Computed values

Crystal & Space group & System & Functional & Remark & Volume [Å³/atom] & measured \\
\hline
UZnGa & P63/mmc & - & r²SCAN & doubtful & 18.6 & - \\
Sr2AlNbO6 & P4/mmm & -2% uniaxial strain along [001] & PBEsol & - & 11.8 & - \\
Rh8Ge & I4/mmm & - & r²SCAN & - & 13.8 & - \\
B6PBi3Sb2 & P3m1 & - & LDA & - & 17.9 & - \\
Ru3Pt2Ag & Cm & (001) plane strained biaxially by +1% & PBEsol & - & 14.6 & - \\
Au8Ag3 & C2/m & (001) plane strained biaxially by +3% & PBEsol & - & 17.1 & - \\
Si6C5Sn & P3m1 & - & rev-vdW-DF2 & - & 12.9 & - \\
CHBr3 & P63 & at 8 GPa & rVV10 & - & 17.8 & - \\
Ta5Nb4 & I4/mmm & uniaxial strain ε = -1.5% along [001] & PET-MAD-S 1.6 (machine-learned potential) & - & 18.2 & - \\
CrPtF6 & P-1 & spins alternating (001) planes & PBEsol & - & 12.3 & - \\
MgGa6Al & P4/mmm & - & PBEsol & - & 17.5 & - \\
rhombohedral bismuth selenide & R-3m & uniaxial strain ε = -0.5% along [11-20] & r2SCAN+D3(BJ) & - & 29.0 & unstrained Bi2Se3 (R-3m): volume = 28.38 Å³/atom (diffraction) \\
Zr3Ti3Sn2Pb & P-62m & - & PBEsol & - & 20.5 & - \\
PtSbS & P213 & external pressure of 4 GPa & PBEsol & - & 19.0 & - \\
Ti2Fe2Ir2SnAl & P-4m2 & uniaxial strain ε = -3% along [110] & HISS & doubtful: the cells may be in different spin or electronic states, so their differences needn't come from the stated change & 13.8 & - \\
Pb3ZnSSe3 & Cm & - & SG4 & - & 26.6 & - \\
HfZrAl & P63/mmc & - & vdW-DF & - & 20.9 & - \\
K2Ba2SbBi & P4mm & - & LDA & - & 45.4 & - \\
SiS2 (silicon disulfide) & C2221 & - & HSE06 & - & 24.2 & SiS2 (I-42d): volume = 21.34 Å³/atom (diffraction) \\
Ni7CoIn4 & P-6m2 & - & MACE-MPA-0 (machine-learned potential) & - & 14.1 & - \\
Mg2AgAlSe4 & I-42m & - & PBEsol & - & 25.1 & - \\
Ni4Ag3In3 & P2/m & - & r²SCAN & - & 16.7 & - \\
Ba2HgP2 & Cmc21 & - & r²SCAN & - & 31.1 & - \\
GaInPAs & Pmm2 & external pressure of 0.5 GPa & PET-OMat-S (machine-learned potential) & - & 24.9 & - \\
RuMn2Al3 & P4/mmm & - & PBEsol & - & 12.8 & - \\
W3Ag2Ni & P4/mmm & - & MS-B86bl & - & 15.0 & - \\
Ta (tantalum) & Cccm & - & rMS-RPBEl & - & 18.2 & Ta (P-421m): volume = 18.41 Å³/atom (diffraction) \\
Ga4Al3As7 & R3 & external pressure of 6 GPa & GFN1-xTB (tight binding) & - & 21.2 & - \\
HfZr5O6 & P-62m & - & optB86b-vdW & - & 12.8 & - \\
CaCo5 & P6/mmm & - & r²SCAN & - & 14.0 & - \\
Cu4InSn2Sb & Pmm2 & - & r2SCAN+rVV10 & - & 17.9 & - \\
La2AsPO8 & I-4 & uniaxial strain ε = +2% along [100] & PBEsol & - & 12.8 & - \\